Calculated properties

| Formula | Symmetry | Case | measured | Functional | Remark | Result |
|---|---|---|---|---|---|---|
| Ba5Nb3O13 | P63/m | - | - | PBEsol | - | bulk modulus 57 GPa |
| HfZr5N3 | Cmmm | - | - | r2SCAN | - | total magnetic moment per atom 0.0 Bohr magnetons per atom |
| Ga2SiS | I-42d | - | - | AMSET without the carriers' screening of phonons (r²SCAN's bands fitted to HSE06's, with spin-orbit coupling) | - | S (AMSET, n_e = 10¹⁹ cm⁻³, T = 600 K) -420 μV K⁻¹; polar optical phonon scattering rate of electrons in the pure crystal at 600 K 48.4 per ps; POP share of the total electron scattering rate at 600 K (pure crystal) 83 % |
| Sc4CoZn3 | P4/mmm | (103) slab | - | r2SCAN | - | E_surf 1.6 J/m² |
| Zr2Ti2N3 | C2/m | - | - | r²SCAN+DMFT at 600 K with no U on the anions | - | DMFT optical conductivity integrated up to 0.5 eV, normalized to the band-structure value 103 %; visible light transmittance of a 10 nm film (DMFT) 25.1 %; DMFT solar absorptance of a flat metal surface 43 %; optical absorption coefficient α at λ = 633 nm (DMFT) 59.0 per μm; R(633 nm) from DMFT 52 %; band gap in the paramagnetic state (DMFT optics) 0.0 eV |
| CaAgF4 | I4/mcm | - | - | r2SCAN | - | maximum atomic magnetic moment μ_max 0.58 Bohr magnetons; saturation magnetisation μ_0M_s 0.00 T; energy gain of the FM state over the most stable alternative spin configuration -4 meV per magnetic atom |
| Pm2Ag | P4/mmm | (103) slab | - | r2SCAN | - | E_surf 0.9 J/m² |
| Y3Ag | Pnma | - | - | rev-vdW-DF2 | - | crystallographic density D_x 5.52 g/cc; energy relative to competing phases 32 meV per atom; Fermi-level density of states 0.89 per eV per atom |
| KGdS2 | R-3m | - | - | Boltzmann equation in r²SCAN | - | mean phonon Γ/ω (r2SCAN, 300 K) 1.6 % |
| SrCdGa4O8 | Imm2 | - | - | HSE06 | - | calculated electronic band gap 4.0 eV |
| KNaTiO3 | C2/c | - | - | HSE06 | - | calculated electronic band gap 5.5 eV |
| indium germanate (In2Ge2O7) | Fd-3m | - | In2Ge2O7 (C2/m): band gap = 4.43 eV | HSE06 | - | calculated electronic band gap 3.1 eV |
| Ga2SiTe | I-42d | - | - | r²SCAN's bands fitted to HSE06's (with spin-orbit coupling) | - | HSE06+SOC band gap of the bands used 1.31 eV |
| RaCr2O6 | Cmcm | - | - | r²SCAN+U | - | crystallographic density D_x 5.25 g/cc; energy relative to competing phases 84 meV per atom |
| berthierite (FeSb2S4) | - | - | - | r2SCAN | - | shear modulus 22 GPa; Young's modulus (Y) 53 GPa |
| Ga2AlN3 | Imm2 | - | Ga2AlN3 (alloy, P63mc): band gap = 4.09 eV (film, photoluminescence peak) | HSE06 | - | calculated electronic band gap 3.8 eV |
| Fe6Ga2B | Fm-3m | (311) slab | - | r2SCAN | - | work function Φ 4.5 eV |
| ordered Hf0.75Zr0.25O2 | P2 | (111) slab | - | r2SCAN | - | E_surf 1.5 J/m² |
| Ti2Sn3 | Cmce | - | - | r²SCAN+rVV10 | - | total magnetic moment per atom 0.0 Bohr magnetons per atom |
| YAlS3 | Ama2 | - | - | r2SCAN | - | electronic contribution to the dielectric constant 4.29; min. optical phonon freq. (Γ point) 40 cm-1; wavenumber of the highest vibrational mode at the Brillouin zone center with TO–LO splitting 531 cm-1; mean wavenumber of the polar vibrational modes 231 cm-1 |
| MnPd3O6 | Cmmm | temperature: 300, mass of: O, mass: 32.0 | - | Boltzmann equation in r²SCAN+U, with O's mass set to 32 | without scattering by spins | r2SCAN+U Boltzmann-transport lattice thermal conductivity κ_lat at room temperature, averaged over x, y and z, with the mass of one element artificially changed 17.94 W m⁻¹ K⁻¹; κ_L along the highest-κ_L direction with one element's mass modified (BTE, r²SCAN+U, 300 K) 22.88 W m⁻¹ K⁻¹; minimum over directions of the lattice thermal conductivity κ_l at room temperature from r2SCAN+U Boltzmann transport with mass substitution on one element 13.48 W m⁻¹ K⁻¹; lattice thermal conductivity anisotropy ratio κ_max/κ_min at room temperature (BTE, r2SCAN+U, one element's mass changed) 1.70; directionally averaged lattice thermal conductivity of the isotopically pure crystal at room temperature from the Boltzmann transport equation using r²SCAN+U, with an altered atomic mass for one element 18.26 W m⁻¹ K⁻¹; a-axis phonon thermal conductivity κ_ph at room temperature (Boltzmann transport, r2SCAN with Hubbard U, one element's mass artificially changed) 17.46 W m⁻¹ K⁻¹ |
| Cr2Ru | I4/mmm | - | - | PBEsol | - | total magnetic moment per atom 0.0 Bohr magnetons per atom |
| PrGaC | C2/m | - | - | r2SCAN | 4f moments left out | total magnetic moment per atom 0.0 Bohr magnetons per atom |
| InHf3N2 | P63/mmc | - | - | Ziman's formula (on r²SCAN's electron-phonon coupling, with PBEsol's spin-orbit correction) | - | (1/ρ)(dρ/dT) of the phonon-limited resistivity at room temperature in r2SCAN with any SOC correction 0.397 % per K |
| FeRhS4 | P21/c | - | - | r2SCAN | - | TD-DFT optical penetration depth δ_p at λ = 30.4 nm 33.9 nm; TD-DFT optical penetration depth δ_p at λ = 58.4 nm 7.0 nm; TD-DFT reflectivity R at λ = 30.4 nm 0.67 %; TD-DFT reflectivity R at λ = 58.4 nm 30.6 % |
| Tm2AlS | Cmcm | - | - | r2SCAN | - | cutoff MFP giving half of the total lattice thermal conductivity at room temperature by the BTE with the r2SCAN meta-GGA 62.4 nm; relative weight of four-phonon processes in the scattering of heat-conducting phonons at room temperature (r2SCAN Boltzmann transport) 14.2 % |
| ordered Cd0.25Zn0.75Te | I-42m | - | - | r2SCAN | - | formation enthalpy -0.6 eV atom⁻¹ |
| ZnAlAsSe | R3m | - | - | r2SCAN | - | max. principal κ_L (300 K, BTE, r2SCAN) 19.31 W m⁻¹ K⁻¹ |
| ordered Mg0.125Zn0.875O | P3m1 | - | - | Boltzmann equation in the hybrid HSE06 | - | HSE06 Boltzmann-transport lattice thermal conductivity anisotropy (highest/lowest direction) at room temperature 1.12; HSE06 Boltzmann-transport lattice thermal conductivity κ_l along the poorest-conducting direction at room temperature 33.26 W m⁻¹ K⁻¹; average phonon linewidth as a percentage of frequency at room temperature from a BTE calculation at the HSE06 level 0.90 %; Tr(κ_ph)/3 at room temperature at the HSE06 level 34.6 W m⁻¹ K⁻¹ |
| anti-K2NiF4-type Ca4Bi2O | - | - | - | G₀W₀@r²SCAN (with r²SCAN's spin-orbit coupling added) | - | calculated lowest direct energy gap at the G0W0 level including spin–orbit interaction 1.78 eV; calculated E_g,dir − E_g (G0W0+SOC) 0.29 eV |
| CsVN2 | Fd-3m | - | - | r2SCAN | - | formation enthalpy -1.0 eV atom⁻¹ |
| TeSe3O | P1 | - | - | r²SCAN+rVV10 | - | crystallographic density D_x 4.94 g/cc; energy relative to competing phases 111 meV per atom; atomization energy per atom 2.92 eV atom⁻¹ |